Calculated properties

cesium hexafluoroiodate(V) [R3̄m] / HSE06 / reflectivity at 589 nm 4.620 % / refractive index at 589 nm 1.548 / optical extinction coefficient at a wavelength of 589 nm 0.000
GaAl5B2N8 [P3m1] / PET-OMat-S (machine-learned potential) / C44 103.8 GPa / Poisson's ratio (Hill) 0.310 / Vickers hardness H_V from an empirical formula 13.76 GPa / longitudinal wave velocity of the polycrystalline aggregate 9.545 km/s / shear sound speed (polycrystalline) 5.005 km/s / θ_D^el 782.7 K
ZrRe₂Pd₉ [P4/mmm] / PBEsol+SOC (remark: doubtful) / magnetization M 0.22 Bohr magnetons per atom
Ba₄SnGe₃O₁₂ [P1], +1% biaxial strain in the (001) plane / GLLB-SC / computed electronic band gap 5.95 eV
AgSbS₁₆F₆ [C2/c], at 1 GPa / HSE06+D3(BJ) / V/N 19.9 Å³/atom; vs lab value: AgSbS16F6 (C2/c) at ambient pressure: volume 21.92 Å³/atom (diffraction)
Ba₂SrIn₃Si₃H₃ [R3] / MACE-MPA-0 (machine-learned potential) / isotropic shear modulus μ (Hill approximation) 28.33 GPa / Young's modulus (Voigt–Reuss–Hill average) 70.15 GPa / C11 95.61 GPa / C12 32.06 GPa / C13 25.76 GPa / C33 57.31 GPa
SrLaCu₂In₁₂ [I4/mmm] / PBEsol / electronic DOS in a window of about ±0.4 eV centered on the Fermi energy 0.341 states/eV per atom
K2IrBr6 [Fm-3m] / r2SCAN / formation energy from the elements -1.21 eV/atom
Li2ZnGeTe4 [I-42m] / r2SCAN / electron effective mass m* 0.24 m_0
Zn₄SSe₃ [Pmm2] / r2SCAN+rVV10 / formation energy from the elements -0.87 eV/atom
Rb₄HgP₂ [R3̄m] / PET-OMAD-S (machine-learned potential) (remark: without LO-TO splitting) / top zone-centre optical mode 326 cm-1
Bi3SbSeTe5 [Pm], +1% biaxial strain in the (001) plane / PBEsol+D3(BJ) (remark: doubtful: the gap is so narrow that the bands may be crossed or inverted) / computed electronic band gap 0.12 eV
BaSr₂Ag₃O₆ [C2/m] / r2SCAN / V/N 15.5 Å³/atom
NiAgCuAl [Pmmm] / r2SCAN / V/N 13.1 Å³/atom
CrPt₅ [Cmmm] / LDA / formation energy from the elements -0.14 eV/atom
LiSb₃O₄Br₂ [Amm2] / HSE06 / computed electronic band gap 2.55 eV
TiRuFe2 [P4/mmm] / PBEsol (remark: not the ground state) / V/N 12.5 Å³/atom
rock salt mercury sulfide / PBEsol / V/N 20.4 Å³/atom; vs lab value: HgS (F-43m): volume 25.05 Å³/atom (diffraction)
ScTiNi4Al2 [P-6m2] / r2SCAN / theoretical density 5.772 g/cc / mean distance to the closest neighbouring atom 2.462 angstrom / lattice parameter a 4.027 angstrom / cell length c 7.814 angstrom / average distance from the Ti site to its 8 nearest neighbors 2.600 angstrom
SO3 [P21/c], +1% biaxial strain in the (001) plane / r2SCAN+D3(BJ) / V/N 12.8 Å³/atom; vs lab value: unstrained SO3 (P21/c): volume 13.78 Å³/atom (diffraction)
BaLuP₂O₈ [P3̄m1], +2% biaxial strain in the (0001) plane / BEEF-vdW / electronic DOS in a window of about ±0.4 eV centered on the Fermi energy 0.846 states/eV per atom / strain energy 5.322 meV/atom / half-trace of the in-plane stress tensor (compression negative) 2.739 GPa
PuOs₂Sn₂ [I4/mmm] / r2SCAN / electronic DOS in a window of about ±0.2 eV centered on the Fermi energy 0.768 states/eV per atom / spin polarization P close to the Fermi level 18.10 % / largest atomic spin magnetic moment 5.260 μ_B
Sc₈AsP₅Te₂ [Immm] / r2SCAN / V/N 20.6 Å³/atom
1T-TiSe2 [P-3m1], at 4 GPa, started as P-3c1 / rev-vdW-DF2 / V/N 19.8 Å³/atom; vs lab value: TiSe2 (P-3m1) at ambient pressure: volume 21.60 Å³/atom (diffraction)